LuGa2AlO6 (R3) by PBEsol => ΘD (elastic) 528.3 K
rock-salt GaAs by GFN1-xTB (tight binding) => ΘD (elastic) 232.8 K [experiment: GaAs (zincblende, F-43m): Debye temperature = 344 K (300 K)]
w-BN (P63mc) by PBE+D3(BJ) => ΘD (elastic) 1913 K [experiment: Debye temperature = 1460 K (w-BN (wurtzite))]
ScTaO4 (P21) by PBEsol => ΘD (elastic) 549.6 K
ZrWC2 (P-6m2) by PBEsol => ΘD (elastic) 519.4 K
Al4As3Sb (Amm2) by PET-MAD-S 1.6+D3(BJ) (machine-learned potential) => ΘD (elastic) 347.3 K
AuCuSnBi (P3m1) by PBE => ΘD (elastic) 171.7 K
Ag2Sc2TeSe3 (Fmm2), on the lattice of Ag2In2TeSe3 by r2SCAN => ΘD (elastic) 145.2 K
SnGeSi6 (R3m) by PW91 => ΘD (elastic) 460.5 K
ordered Ga0.25Al0.75As0.25Sb0.75 (Cm) by PET-MAD-S 1.6 (machine-learned potential) => ΘD (elastic) 285.1 K
Al3As2Sb (P3m1) by r2SCAN => ΘD (elastic) 360.9 K
rock-salt SnSe by PBE (remark: doubtful) => ΘD (elastic) 250.6 K [experiment: SnSe (phase not stated): Debye temperature = 210 K (80 K)]
ordered Ga0.8Al0.2As (I-4) by PET-MAD-S 1.6+D3(BJ) (machine-learned potential) => ΘD (elastic) 334.1 K
ordered In0.5Ga0.5As (Cm) by LDA (remark: doubtful) => ΘD (elastic) 280.2 K
In4AlP4As (Imm2) by MACE-MPA-0 (machine-learned potential) => ΘD (elastic) 291.9 K
FeTeSe (Pmn21) by r2SCAN => ΘD (elastic) 413.6 K
ordered Ge0.75Sn0.25 (P-4m2) by PBE => ΘD (elastic) 280.9 K
omeiite (OsAs2) (Pnnm) by r2SCAN => ΘD (elastic) 447.2 K
2H-SiC (P63mc), initialized in the wurtzite phase by GFN1-xTB (tight binding) => ΘD (elastic) 987.4 K [experiment: SiC (3C, F-43m): Debye temperature = 1200 K]
ordered Si0.5Ge0.5 (C2/m) by PET-OMat-S (machine-learned potential) => ΘD (elastic) 436.5 K
hcp Cu (P63/mmc) by PBE => ΘD (elastic) 346.7 K [experiment: Cu (phase not stated): Debye temperature = 343 K (calorimetric, from T^3 law near 0 K)]
Mg3P2 (P-3m1) by r²SCAN+D3(BJ) => ΘD (elastic) 472.5 K
LiScO2 (R-3m) by PBEsol => ΘD (elastic) 687.9 K
TiAl3 (Pmm2) by EAM (force field) => ΘD (elastic) 476.2 K [experiment: TiAl3 (I4/mmm): Debye temperature = 681 K (single crystal, 295 K, from elastic constants, ultrasonic velocities)]
LiTlF4 (R-3m) by PBE => ΘD (elastic) 230.1 K
FeB-type ZrSi by r2SCAN => ΘD (elastic) 532.3 K
ordered Sn0.5Ge0.5 (Pmma) by PBE => ΘD (elastic) 236.0 K
Ga7P4As2Sb (Cm) by GFN1-xTB (tight binding) => ΘD (elastic) 318.1 K
Al4PAs3 (Cm) by GFN1-xTB (tight binding) => ΘD (elastic) 352.1 K
hcp Ag (P63/mmc), started as hcp by EAM (force field) => ΘD (elastic) 221.0 K [experiment: Ag (3-layer polytype, Fm-3m): Debye temperature = 215 K (calorimetric, Debye curve fitted where Cm = half of 3R)]
IrCu3 (Pmm2) by PBEsol => ΘD (elastic) 305.7 K
hcp In by PBE => ΘD (elastic) 80.47 K [experiment: In (I4/mmm): Debye temperature = 112 K (compiled low-temperature limit)]